{"compound": "zinc-blende CuCl", "method": "revPBE", "TO phonon frequency at Γ [cm-1]": 108, "experimental value": "zone-centre TO phonon = 158 cm⁻¹ (zincblende, 40 K)"}
{"compound": "aragonite CaCO3", "space_group": "Pnma", "method": "HSE06+D3", "lattice constant a [angstrom]": 5.675, "b-axis length [angstrom]": 4.930, "lattice parameter c [angstrom]": 7.888, "experimental value": "a = 5.742, b = 4.961, c = 7.97 Å (diffraction, on the paper's own axes)"}
{"compound": "BaZnF4", "space_group": "Cmc21", "method": "BEEF-vdW", "lattice constant a [angstrom]": 4.283, "b-axis length [angstrom]": 15.022, "lattice parameter c [angstrom]": 5.985, "experimental value": "a = 4.197, b = 14.551, c = 5.842 Å (200 K, diffraction, on the paper's own axes)"}
{"compound": "orthorhombic Ta3N5", "method": "BLYP", "remark": "the highest polar mode's", "TO phonon frequency at Γ [cm-1]": 803}
{"compound": "Rh", "method": "LAK", "average volume per atom [Å^3/atom]": 14.5, "experimental value": "volume = 13.75 Å³/atom (diffraction)"}
{"compound": "Th3N4", "space_group": "R-3m", "method": "AM05", "lattice constant a [angstrom]": 3.854, "lattice parameter c [angstrom]": 26.963, "experimental value": "a = 3.871, c = 27.385 Å (Al4C3 type, 298 K, X-ray powder diffraction)"}
{"compound": "monoclinic Li2CO3", "method": "rev-vdW-DF2", "E_form [eV/atom]": -2.01, "experimental value": "formation enthalpy = -289.7 kcal/mol (298 K)"}
{"compound": "cubic CsSnCl3", "space_group": "Pm-3m", "method": "RPBE", "lattice constant a [angstrom]": 5.753, "experimental value": "a = 5.589 Å (powder XRD)"}
{"compound": "tremolite (Ca2Mg5Si8O22(OH)2)", "method": "r2SCAN+D4", "static dielectric constant κ": 6.5, "experimental value": "static permittivity = 8 (tremolite, 298 K)"}
{"compound": "zircon-type GdVO4", "method": "DFT (r2SCAN)", "Gd spin moment [Bohr magnetons]": 6.88}
{"compound": "Heusler Ru2MnGa", "system": "structure relaxed at the r²SCAN level", "method": "RPA", "energy of cohesion [eV/atom]": 4.88}
{"compound": "pyrite FeS2", "space_group": "Pa-3", "method": "r2SCAN+D3", "lattice constant a [angstrom]": 5.375, "experimental value": "a = 5.408 Å (pyrite)"}
{"compound": "sulvanite Cu3VS4", "space_group": "P-43m", "method": "PBE0", "ω_max(Γ) with LO-TO splitting [cm-1]": 477}
{"compound": "AlB2-type CrB2", "space_group": "P6/mmm", "method": "BEEF-vdW", "Cr spin moment [Bohr magnetons]": 1.37, "experimental value": "ordered moment = 0.5 μB (for Cr, in a cycloidal order, by neutron scattering, on a very thin sample)"}
{"compound": "Cs2SnI6", "space_group": "Fm-3m", "method": "r2SCAN+D4", "remark": "the highest polar mode's", "TO phonon frequency at Γ [cm-1]": 160}
{"compound": "hexagonal CuS", "method": "r2SCAN-L", "remark": "the same as without the splitting, since it is a metal in r²SCAN-L", "ω_max(Γ) with LO-TO splitting [cm-1]": 424}
{"compound": "rock-salt SrO", "space_group": "Fm-3m", "method": "DFT (LDA)", "bulk modulus B_0 [GPa]": 104, "experimental value": "bulk modulus = 91 GPa (NaCl type, mean cation polyhedral modulus, equals crystal's by symmetry)"}
{"compound": "GdScS3", "space_group": "Pnma", "method": "rev-vdW-DF2", "Gd spin moment [Bohr magnetons]": 6.89}
{"compound": "BaLa2In2S7", "space_group": "Pbam", "method": "hybrid DFT (HSE06)", "calculated electronic band gap [eV]": 2.27}
{"compound": "orthorhombic BaH2", "method": "BEEF-vdW", "E_form [eV/atom]": -0.55, "experimental value": "formation enthalpy = -177 kJ/mol, or -0.6115 eV/atom (298 K)"}
{"compound": "chalcopyrite CuInSe2", "space_group": "I-42d", "method": "RPBE", "longitudinal wave velocity v_l [km s⁻¹]": 3.74, "transverse acoustic velocity [km s⁻¹]": 1.99, "Debye temperature [K]": 219, "experimental value": "longitudinal speed of sound = 4.143 km/s (polycrystal, 295 K, ultrasonic pulse-echo), transverse speed of sound = 2.1 km/s (diamond-like, literature experiment), Debye temperature = 222 K (calorimetric, low-temperature heat capacity)"}
{"compound": "cubic Laves phase ScIr2", "method": "PET-MAD (a learned potential that was trained on r2SCAN), at its own relaxed structure and not DFT's", "average volume per atom [Å^3/atom]": 16.6, "experimental value": "volume = 16.53 Å³/atom (diffraction)"}
{"compound": "Er-211 (BaEr2CuO5)", "method": "revPBE+D3", "remark": "4f moments left out", "Cu spin moment [Bohr magnetons]": 0.55}
{"compound": "Cs2AgBiBr6", "space_group": "Fm-3m", "method": "DFT-PBE", "calculated electronic band gap [eV]": 1.33, "experimental value": "band gap = 1.95 eV (double perovskite, diffuse reflectance)"}